First-principles data

With SevenNet-0 (machine-learned potential), we obtain for rhombohedral Hg7S3Te4 (R3m, #160) (remark: without LO-TO splitting) a highest zone-center phonon frequency of 243 cm⁻¹.
Calculations on orthorhombic Co4PtNi (Pmm2, #25) with r2SCAN yield a density of states within about 0.2 eV of the Fermi level of 0.870 states/eV per atom, a spin polarisation near the Fermi level of -66.60 % and a largest spin moment on one atom of 2.046 μB.
With HSE06, we obtain for tetragonal VMnAl2 (P4/mmm, #123) (remark: doubtful) a bulk modulus of 111 GPa.
Calculations on rhombohedral Pt3NiTe8 (R-3m, #166) (lattice parameters set to Pt3NiSe8 values) with HSEsol yield a calculated band gap of 0.00 eV.
Calculations on trigonal W2Mo2CrN5 (P3m1, #156) with PBEsol+DMFT yield a largest lasting moment of a d shell in the paramagnet of 1.964 μB, a largest instantaneous moment of a d shell of 2.687 μB and a mass enhancement of the quasiparticles of 1.965.
With LDA, we obtain for cubic CrMn2Co (Fm-3m, #225) (ε_biax = +2.4% in the (110) plane, all other strains zero) (remark: doubtful) an orbital moment of the most magnetic element of 0.020 μB, an energy relative to the unstrained cell of 19.45 meV/atom and a mean in-plane stress, positive in tension of 11.61 GPa.
With r2SCAN-L, we obtain for Mg2La2Sb2P (I4/mmm) (remark: doubtful: it includes the strain energy of another functional's geometry) a formation energy of -1.01 eV per atom.
Calculations on tetragonal YMnPdP2 (I-4m2, #119) (lattice parameters set to YMnNiP2 values) with r2SCAN yield a density of states within about 0.2 eV of the Fermi level of 0.466 states/eV per atom.
With PBEsol+D3, we obtain for tetragonal Sr2Zn3Ga4Si (P-4m2, #115) (remark: doubtful: it includes the strain energy of another functional's geometry) a formation energy of -0.37 eV per atom.
With PBEsol, we obtain for tetragonal Ti2CrRh (P4/mmm, #123) a formation energy of -0.48 eV per atom.
With GFN1-xTB (tight binding), we obtain for monoclinic Al4GaP3As2 (Cm, #8) a volume of 21.8 Å³ per atom.
With PBEsol, we obtain for tetragonal TaPd2Ni (I4/mmm, #139) a bulk modulus of 242 GPa.
Calculations on monoclinic C2H6Zn (P21/c, #14) (lattice parameters set to C2H6Cd values) with DD-RSH-CAM yield a calculated band gap of 7.27 eV.
With rev-vdW-DF2, we obtain for monoclinic Cu2B2S2TeSe (C2, #5) a volume of 16.9 Å³ per atom.
Calculations on monoclinic Mg2SbN3 (C2/c, #15) with HSE06 yield a volume of 12.6 Å³ per atom.
With r2SCAN, we obtain for V2FeNi5 (Cmmm) (remark: doubtful) a density of states within about 0.2 eV of the Fermi level of 0.693 states/eV per atom, a spin polarisation near the Fermi level of -46.74 % and a largest spin moment on one atom of 2.580 μB.
Calculations on tetragonal Sc3TiPd4 (I4/mmm, #139) (ε_biax = +2% in the (001) plane, all other strains zero) with r2SCAN yield a mean distance to the nearest neighbour of 2.837 Å, a shortest distance from Pd to its first shell of neighbours of 2.817 Å and a longest distance from Pd to its first shell of neighbours of 3.435 Å.
With PBEsol, we obtain for tetragonal UMn2Ge2 (I4/mmm, #139) a lattice constant a of 3.857 Å, a lattice constant c of 10.63 Å, a density of 10.35 g/cm³, a mean distance to the nearest neighbour of 2.512 Å, a shortest distance from Mn to its first shell of neighbours of 2.390 Å and a longest distance from Mn to its first shell of neighbours of 2.390 Å. In experiments on it, a = 3.993, c = 10.809 Å (ThCr2Si2-type tetragonal, powder, 300 K, X-ray diffraction).
With PBEsol, we obtain for tetragonal Cd3Hg2S3Te2 (I-4m2, #119) (uniaxial [001] strain of +2.4%) an energy relative to the unstrained cell of 1.187 meV/atom and a uniaxial stress, positive in tension of 0.605 GPa.
With vdW-DF-C09, we obtain for trigonal In2CuAu3Sn3 (P3m1, #156) a volume of 22.9 Å³ per atom.
Calculations on tetragonal La2Ir3CuTl4 (P-4m2, #115) with PBEsol (remark: without LO-TO splitting) yield a highest zone-center phonon frequency of 177 cm⁻¹.
Calculations on NbCu2 (P6/mmm) with OFR2 yield a formation energy of -0.03 eV per atom.
With r2SCAN, we obtain for tetragonal La4Sn2O (I4/mmm, #139) a formation energy of -1.50 eV per atom.
Calculations on rhombohedral ZrTa2SiC4 (R3m, #160) with rVV10 yield a density of states within about 0.2 eV of the Fermi level of 0.207 states/eV per atom.
Calculations on Ga3BN2As2 (Pm) with MACE-MPA-0 (machine-learned potential) yield a volume of 15.0 Å³ per atom.
Calculations on stannite BeCu2SnSe4 (I-42m, #121) with PET-OMAD-S (machine-learned potential) yield a formation energy of -0.38 eV per atom.
Calculations on PbCuSeF (P4/nmm) with PBEsol yield a bulk modulus of 74 GPa.
Calculations on orthorhombic CsUAgS3 (Cmcm, #63) with r2SCAN yield a net magnetic moment of 0.33 μB per atom.
With r2SCAN, we obtain for tetragonal Ba4CuAuSb2 (P4/mmm, #123) (lattice parameters set to Ba4CuAuAs2 values) a hole mass (harmonic mean over directions) of 0.134 m_e.
With rev-vdW-DF2, we obtain for Sb2AgTe4 (P3m1) a formation energy of 0.07 eV per atom.
With mBEEF, we obtain for monoclinic InAl7As7P (Cm, #8) a calculated smallest direct gap of 1.971 eV.
With HSE06, we obtain for tetragonal CdCrSi4O10 (P4/ncc, #130) a calculated band gap of 3.70 eV.